First-principles data

Crystal	Space group	Case	experiment	Theory	Remark	Result
Ag2Ti4O9	P-3c1	-	-	Meep, on r²SCAN with the gap of HSE06	-	efficiency of one zone of a flat lens at a wavelength of 365 nm 87 %
Tl5TiF9	Pmc21	-	-	r2SCAN	-	bulk modulus B0 28 GPa
Rb2Na2Se	#166	-	-	r2SCAN	-	crystal density 2.19 g/cc; E_coh per atom 1.92 eV per atom; electronic density of states at the Fermi level N(EF) 0.209 per eV per atom
Co3Pt	#59	-	-	r2SCAN	-	V/N 12.0 Å^3/atom
B18O21N4	#155	-	-	HSE06	-	computed smallest valence-to-conduction band separation at the same k-point 7.08 eV; crystal density 0.53 g/cc; decomposition energy (negative if stable) 13 meV/atom
Na3B7O12	#219	-	-	r2SCAN	-	magnetization M 0.00 μB/atom
ZnBeO2	#122	temperature: 300, mass of: Be, mass: 65.4	-	Boltzmann equation in r²SCAN, with Be's mass set to 65.4	-	share of κ_lat due to interband phonon tunnelling at room temperature (r2SCAN, Boltzmann equation, mass substitution on one element) 1.36 %; r2SCAN BTE 4ph share of heat-carrying phonon scattering at room temperature with mass substitution on one element 4.5 %; Λ50 at room temperature (phonon BTE, r2SCAN, mass of one element changed) 138.7 nm; κph,a (300 K, r2SCAN BTE, modified mass for one atomic species) 31.67 W m-1 K-1; b-axis lattice thermal conductivity at room temperature (BTE, r2SCAN) with the atomic mass of one element changed 31.67 W m-1 K-1; κph ∥ c (300 K, phonon BTE, DFT-r2SCAN, modified mass for one element) 25.96 W m-1 K-1
cuprite copper(I) oxide	-	carriers: electrons	-	PBEsol, with HSE06's band energies	-	electron mobility along the highest-mobility axis (full matrix elements) 330 cm² V⁻¹ s⁻¹; n-type weighted mobility μn(md*/m0)^(3/2) 260 cm² V⁻¹ s⁻¹; electron transport lifetime τtr 160 fs; abs(S) at ne = 10¹⁸ cm⁻³ (same model) 430 μV/K; acoustic-mode share of the resistance to electron transport, to the nearest 5 percent 15 %; DOS effective mass m*d of electrons with HSE06 band energies 0.85 m_e
MgGe4Se5	#160	-	-	HSE06	-	computed E_gap 0.64 eV
dimolybdenum carbide	#60	-	superconducting temperature = 2.68 K (by resistivity, on a polycrystal)	anisotropic Eliashberg theory in r²SCAN	-	anisotropic Migdal–Eliashberg critical temperature Tc calculated with r²SCAN 7.1 K
nitrogen trifluoride	#173	(10-11) surface	-	r²SCAN+rVV10	-	surface formation energy 0.08 J/m²
LuHfN2	#166	spin-orbit: if heavy	-	the Boltzmann equation for a metal (r²SCAN, scaled by Ziman's formula, with PBEsol's spin-orbit correction)	-	phonon contribution to the resistivity at 77 K from Ziman's formula with the r2SCAN functional and any spin-orbit coupling (SOC) correction 1.14 uOhm cm
Os2TaAl	Fm-3m	-	-	r²SCAN+rVV10	-	shear modulus G 167 GPa; modulus of elasticity in tension 421 GPa
Zn6GeO8	#111	-	-	r2SCAN	-	heat of formation -1.65 eV per atom
KBaCu2Sb2	#99	-	-	r²SCAN+rVV10	-	crystal density 5.60 g/cc; decomposition energy (negative if stable) 116 meV/atom; E_coh per atom 3.33 eV per atom; electronic density of states at the Fermi level N(EF) 0.50 per eV per atom
CaTiN2	#122	(211) surface	-	r2SCAN	may be polar	surface formation energy 1.83 J/m²
Li6GeSbS2	#139	-	-	r2SCAN	-	width of the spectral range with hyperbolic behavior 1.23 eV; CIELAB chroma C*ab 23; CIE 1976 lightness (L*) 78; a* (CIE 1976 L*a*b*) -7; CIE 1976 colour parameter b* 22; minimum plasma energy over polarizations 0.51 eV
Sc6Al2N	#225	(311) surface	-	r2SCAN	-	electron work function 3.37 eV
germanium arsenide	#160	-	GeAs (tetragonal high-pressure phase (distorted NaCl), quenched, I4mm): density = 6.1 g/cm³ (X-ray density)	r2SCAN	-	crystal density 4.84 g/cc; decomposition energy (negative if stable) 17 meV/atom; E_coh per atom 3.42 eV per atom
Li2SmScFe2H12	#122	-	-	r2SCAN	4f moments left out	magnetization M 0.00 μB/atom
In2MoS2	P-6m2	-	-	vdW-DF-cx	-	magnetization M 0.00 μB/atom
SrY2Te3	P63/mmc	-	-	r2SCAN	-	heat of formation -1.66 eV per atom
half-Heusler MgAgAs	-	without spin polarization	-	r2SCAN	-	crystal density 5.54 g/cc; E_coh per atom 2.87 eV per atom; electronic density of states at the Fermi level N(EF) 0.002 per eV per atom
Co2Pt	Immm	-	-	r2SCAN	-	crystal density 13.83 g/cc; decomposition energy (negative if stable) 71 meV/atom; E_coh per atom 5.07 eV per atom; electronic density of states at the Fermi level N(EF) 0.96 per eV per atom
LuCu6Ta7O22	#5	-	-	r²SCAN+U	-	V/N 12.1 Å^3/atom
CaScGe	#62	-	-	r2SCAN	-	shear modulus G 35 GPa; modulus of elasticity in tension 86 GPa
Cs2RbGaOS2	#14	-	-	DD-r²SCANH with spin-orbit coupling	-	computed E_gap 4.87 eV
TaNbCo6	#225	-	-	r2SCAN	-	highest magnetic moment on any atom 0.85 μ_B; saturation magnetisation μ_0M_s 0.45 T; abs((N_↑ − N_↓)/(N_↑ + N_↓)) at EF 92 %; ferromagnetic stabilization energy relative to the lowest competing magnetic order 24 meV per magnetic atom
Sr2NiIr2	#71	-	-	r2SCAN	-	heat of formation -0.26 eV per atom
TiGeO4	#65	-	-	r²SCAN+rVV10	-	magnetization M 0.00 μB/atom
CaGaB2O5(OH)	#33	-	-	r²SCAN, without spin-orbit coupling, over all directions	-	effective mass of electrons 0.54 m_e
MgZn4Se5	P3m1	-	-	r2SCAN	-	magnetization M 0.00 μB/atom